Compound & Symmetry & Case & Functional & Remark & Result & lab value \\
\hline
(0001) trigonal Ni$_{2}$VRe$_{2}$AsO$_{14}$ surface & P$\bar{3}$1c, No. 163 & - & HSE06, as a correction to r²SCAN+U+rVV10 & - & ionization energy (HSE06) 9.85 eV; electron affinity χ of the lowest-energy surface calculated with HSE06 7.53 eV & - \\
Sc2NiGa2 & Amm2 & (104) surface, no spin & r²SCAN & - & specific surface energy 1.27 J/m^2 & - \\
(331) cubic MgPd$_{2}$Ga surface & Fm$\bar{3}$m, No. 225 & - & r²SCAN & - & E$_{vac}$ − E$_{F}$ 4.15 eV & - \\
spinel ZnAl$_{2}$S$_{4}$ & - & - & r²SCAN & - & atomic volume 17.9 Å^3/atom & volume 17.88 Å³/atom (diffraction) \\
monoclinic RbCa$_{2}$Cl$_{5}$ & C2/m, No. 12 & - & HSE06 & - & calculated E$_{gap}$ 6.90 eV & - \\
orthorhombic NiSnF$_{8}$ & Imm2, No. 44 & - & r²SCAN+rVV10 & - & density 4.61 g cm⁻³; decomposition energy (negative if stable) 39 meV per atom; crystal binding energy relative to isolated atoms 3.65 eV atom⁻¹ & - \\
orthorhombic Bi$_{2}$MoO$_{6}$ & - & - & r²SCAN & - & density 8.07 g cm⁻³; decomposition energy (negative if stable) -19 meV per atom; crystal binding energy relative to isolated atoms 4.77 eV atom⁻¹ & density 8.26 g/cm³ (γ, observed density) \\
Hf2C & P-3m1 & interstitial He & r²SCAN & - & binding energy of a single interstitial He atom -2.09 eV; relaxation volume of one He interstitial 3.9 Å^3; net spin moment change of the simulation cell after inserting one helium atom 1.73 μ_B & - \\
trigonal CsLa$_{5}$Ge$_{2}$Te$_{4}$ & P$\bar{3}$m1, No. 164 & - & r²SCAN & - & net magnetization 0.00 μB per atom & - \\
orthorhombic KTa$_{6}$Ni$_{30}$Cu$_{6}$Te$_{6}$ & Cmmm, No. 65 & - & r²SCAN+rVV10 & - & net magnetization 0.00 μB per atom & - \\
monoclinic BiInF$_{8}$ & C2/m, No. 12 & - & r²SCAN with spin-orbit coupling & - & Rashba contribution to the spin texture at the conduction band edge (r2SCAN) 0.00 %; valley splitting at the valence band maximum (r2SCAN) 0.000 meV & - \\
(112) monoclinic BeZn$_{2}$Si$_{3}$As$_{6}$ surface & C2, No. 5 & - & r²SCAN & - & specific surface energy 0.84 J/m^2 & - \\
orthorhombic Ac$_{3}$Sc$_{2}$AsS$_{6}$ & Cmc2$_{1}$, No. 36 & - & r²SCAN+rVV10 & - & atomic volume 25.9 Å^3/atom & - \\
hexagonal LuHgHf$_{2}$N$_{2}$ & P6$_{3}$/mmc, No. 194 & - & r²SCAN & - & atomic volume 15.4 Å^3/atom & - \\
ZnO2 & Pa-3 & - & derived from a search for surface states (r²SCAN) & - & semi-local surface gap normalised to the bulk value, E$_{g}$,surf/E$_{g}$,bulk 86 % & - \\
monoclinic CuGeO$_{3}$ & P2/m, No. 10 & - & r²SCAN+U+rVV10 & - & maximum local magnetic moment 0.74 μ_B; saturation magnetic polarisation J$_{s}$ 0.00 T; energy advantage of parallel spin alignment over the best alternative arrangement -14 meV per magnetic atom & - \\
monoclinic SbTe$_{2}$ & C2/m, No. 12 & - & r²SCAN+D4 & - & formation enthalpy -0.06 eV atom⁻¹ & - \\
monoclinic Zn$_{2}$In$_{2}$Te$_{5}$ & C2, No. 5 & - & r²SCAN+rVV10 & - & net magnetization 0.00 μB per atom & - \\
(001) monoclinic Ti$_{22}$N$_{29}$ surface & C2/m, No. 12 & slab: large & RPBE & - & Cl adsorption energy (RPBE) 0.14 eV & - \\
rock salt CaO & Fm$\bar{3}$m, No. 225 & - & r²SCAN+rVV10 & - & G-modulus 84 GPa; Young's modulus 204 GPa & shear modulus 81.4 GPa (rock salt, 298 K, Hill average of single-crystal constants, ultrasonic pulse), Young's modulus 181 GPa (polycrystal, 273 K) \\
triclinic CuBe$_{4}$Te$_{3}$SeI & P1, No. 1 & - & HSE06 & - & net magnetization 0.00 μB per atom & - \\
tetragonal Y$_{3}$PON$_{4}$ & I4/mcm, No. 140 & - & HSE06 & - & calculated minimum direct band gap 2.88 eV; calculated E$_{g}$^SOC 2.69 eV & - \\
rhombohedral RbAsF$_{6}$ & R$\bar{3}$m, No. 166 & - & r²SCAN & - & density 3.60 g cm⁻³; decomposition energy (negative if stable) 14 meV per atom; crystal binding energy relative to isolated atoms 3.75 eV atom⁻¹ & - \\
monoclinic K$_{2}$SeS$_{4}$ & C2, No. 5 & - & DD-RSH-CAM with spin-orbit coupling & - & calculated DD-RSH-CAM direct–fundamental gap difference E$_{g}$,dir − E$_{g}$ 0.02 eV & - \\
BaLa2BC2O & Cmcm & (100) surface & r²SCAN & - & specific surface energy 0.62 J/m^2 & - \\
triclinic GaAl$_{2}$CrVSiO$_{12}$ & P$\bar{1}$, No. 2 & - & HSE06 & - & calculated E$_{gap}$ 2.57 eV & - \\
orthorhombic BaV$_{4}$C$_{4}$ & Cmmm, No. 65 & - & r²SCAN & - & density 5.06 g cm⁻³; crystal binding energy relative to isolated atoms 6.02 eV atom⁻¹; D(E$_{F}$) 0.326 per eV per atom & - \\
CaO2 & C2/c & - & HSE06 & - & calculated minimum direct band gap 5.90 eV; density 3.13 g cm⁻³; decomposition energy (negative if stable) 15 meV per atom & CaO2 (I4/mmm): density 3.23 g/cm³ \\
(101) orthorhombic YBiTeO$_{6}$ surface & P2$_{1}$2$_{1}$2$_{1}$, No. 19 & - & r²SCAN & - & specific surface energy 0.88 J/m^2 & - \\
Hf2Zr2TiC3N2 & Cm & - & r²SCAN & - & G-modulus 193 GPa; Young's modulus 460 GPa & - \\
KAlTaO3F3 & Ima2 & interstitial He & r²SCAN & in a cell of 18 atoms & binding energy of a single interstitial He atom -0.14 eV; relaxation volume of one He interstitial 2.8 Å^3 & - \\
hexagonal Cu$_{7}$GaAl$_{6}$O$_{14}$ & P6$_{3}$/m, No. 176 & substitutional N on the O site (NO) & the study of a defect (r²SCAN, along one configuration coordinate) & - & RT width of the acceptor PL band 0.23 eV & - \\